Computed values

crystal & symmetry & system & theory & remark & result & measured \\
\hline
monoclinic ordered W₀.₅Mo₀.₅S₂ & Cm & substitutional Bi impurity at the Mo site (Bi_{Mo}) (site 1 of 2), 1-in-6 replacement & PBEsol & doubtful & cell spin magnetic moment 0.232 μ_B; maximum local spin moment 0.104 μ_B & - \\
tetragonal VIr₂Co & P4/mmm & neutral Ir vacancy (Vac_{Ir}), supercell size: 32 atoms & r2SCAN-L & - & mean density of states in a window of roughly ±0.4 eV centred on EF 0.807 states/eV per atom & - \\
orthorhombic MnCo₃Ga₂ & Cmmm & neutral Co vacancy (V_{Co}) (14-fold site), 24-atom supercell, elemental reference states & PBEsol & - & E_f 0.89 eV & - \\
tetragonal BaAlGeF(1 0 1) surface & P4/nmm & d_slab = 15.5 Å & PBEsol & - & calculated band-gap energy 0.00 eV & - \\
orthorhombic Cd₂OSe(1 0 0) surface & Cmc2₁ & d_slab = 3.7 Å & r2SCAN+D3(BJ)-ATM & doubtful: it includes the strain energy of another functional's geometry & surface formation energy 0.47 J/m2 & - \\
tetragonal Pd₄Au₃Sn(1 0 0) surface & I4/mmm & d_slab = 10.4 Å & r²SCAN & - & work function φ 4.85 eV & - \\
WMoS₂Te₂ & - & substitutional As impurity at the S site (As_{S}) (next to 1 Mo and 2 W) in a sheet, 1-in-12 replacement & r²SCAN & - & cell spin magnetic moment 1 μ_B; maximum local spin moment 0.158 μ_B & - \\
ilmenite-type ZnSnO3 & R-3 & - & PBE0 & - & calculated widest gap in the density of states around EF 4.131 eV; calculated HOMO-LUMO gap 4.131 eV & band gap = 3.7 eV (powder, optical absorption) \\
rhombohedral Co₂Pd₂Ni(112̄0) surface & R3m & d_slab = 5.2 Å & PET-OMat-S (machine-learned potential) & - & surface formation energy 1.75 J/m2 & - \\
monoclinic Mg₄In₄Ga & Cm & - & PBEsol & doubtful: the cell and its end members may not have kept one structure & energy relative to the composition-weighted average of Mg₈Ga and In₈Ga in their I4/mmm forms -74.82 meV per atom & - \\
VNbO4 & Pmma & - & mBEEF & - & mean density of states in a window of roughly ±0.4 eV centred on EF 0.315 states/eV per atom; electron spin polarization in an energy window around EF 66.04 %; maximum local spin moment 1.621 μ_B & - \\
triclinic IrPS₃Se & P1̄ & substitutional Bi impurity at the Se site (Bi_{Se}), 1-in-6 replacement & HSE06+D3(BJ) & - & calculated widest gap in the density of states around EF 1.415 eV; calculated HOMO-LUMO gap 0.000 eV & - \\
tetragonal Nb₈In(1 1 0) surface & I4/mmm & d_slab = 6.9 Å & r2SCAN+rVV10 & - & mean density of states in a window of roughly ±0.2 eV centred on EF 1.382 states/eV per atom & - \\
orthorhombic BaInSb(0 0 1) surface & Pnma & d_slab = 9.9 Å & PBEsol & - & surface formation energy 0.51 J/m2 & - \\
AuAsTe & C2/m & (100) surface, 17.7 Å film & HSE06 & - & work function φ 4.75 eV & - \\
orthorhombic Ti₃Nb₃Si₄ & Amm2 & neutral Ti vacancy (V_{Ti}) (6-fold site), 30-atom supercell, elemental reference states & HSE06 & doubtful: it includes the strain energy of another functional's geometry & E_f 4.20 eV & - \\
monoclinic Zr₄ZnO₂ & P2₁/m & neutral antisite Zr on the Zn sublattice (Zr_{Zn}), supercell size: 28 atoms & SG4 & - & mean density of states in a window of roughly ±0.4 eV centred on EF 0.521 states/eV per atom & - \\
hexagonal LaScNiP₂(101̄0) surface & P6₃mc & d_slab = 3.5 Å & PBEsol & - & surface formation energy 1.64 J/m2 & - \\
Rh₂Ni₃ & - & (0001) thin film, thickness ≈ 10 Å, indexed as {111} in the underlying cubic cell & LDA & doubtful & work function φ 5.42 eV & - \\
orthorhombic Ti₃Co₅ & Cmmm & substitutional Sc impurity at the Ti site (Sc_{Ti}) (10-fold site), 1-in-12 replacement & PET-OMat-S (machine-learned potential) & - & substitution energy E_sub 0.51 eV & - \\
α-As₂Te₃ & C2/m & substitutional B impurity at the Te site (B_{Te}) (site 3 of 3), 1-in-18 replacement & r2SCAN+D3(BJ) & doubtful & substitution energy E_sub 2.76 eV & - \\
monoclinic ordered Sn₀.₇₅Ge₀.₂₅Se(0 1 0) surface & P2/c & d_slab = 16.6 Å & MACE-MPA-0 (machine-learned potential) & - & surface formation energy 0.16 J/m2 & - \\
monoclinic Zn₄Si₃GeO₁₂ & Cm & - & PBEsol & - & formation energy -2.13 eV/atom & - \\
orthorhombic CuSbTe(0 0 1) surface & Pnma & d_slab = 9.0 Å & PBEsol & - & surface formation energy 0.84 J/m2 & - \\
tetragonal Pb₃Sn₂SeTe₄(1 1 0) surface & I4/mmm & d_slab = 6.3 Å & HISS & - & EA 3.37 eV & - \\
orthorhombic HgS(1 0 0) surface & Pmmn & d_slab = 8.4 Å & HSE06 & - & mean NN distance 2.487 Å; extent of the slab's atomic coordinates along the surface normal 6.770 Å; shortest interatomic distance 2.454 Å & - \\
rhombohedral NaIrPb₂O₆ & R3 & neutral Na vacancy (V_{Na}), 40-atom supercell, elemental reference states & PET-OMat-S (machine-learned potential) & - & E_f 3.10 eV & - \\
TiPtAl5 & P4/mmm & Si substituting for Al (12-fold site), 1 in 20 & mBEEF & - & mean density of states in a window of roughly ±0.4 eV centred on EF 0.458 states/eV per atom & - \\
tetragonal YNi₂B₂C(1 0 0) surface & I4/mmm & d_slab = 3.5 Å & PBEsol & - & mean density of states in a window of roughly ±0.2 eV centred on EF 0.539 states/eV per atom & - \\
tetragonal ordered Ba₀.₅Sr₀.₂₅Ca₀.₂₅(1 1 0) surface & P4mm & d_slab = 6.8 Å & WC & doubtful & mean density of states in a window of roughly ±0.2 eV centred on EF 0.988 states/eV per atom & - \\
TaGeTe₄ & - & 2D slab & BEEF-vdW & - & work function φ 4.63 eV & - \\
orthorhombic CdSiAsP & I2₁2₁2₁ & neutral P vacancy (V_{P}), supercell size: 32 atoms & PBEsol+D3 & - & calculated HOMO-LUMO gap 0.000 eV & - \\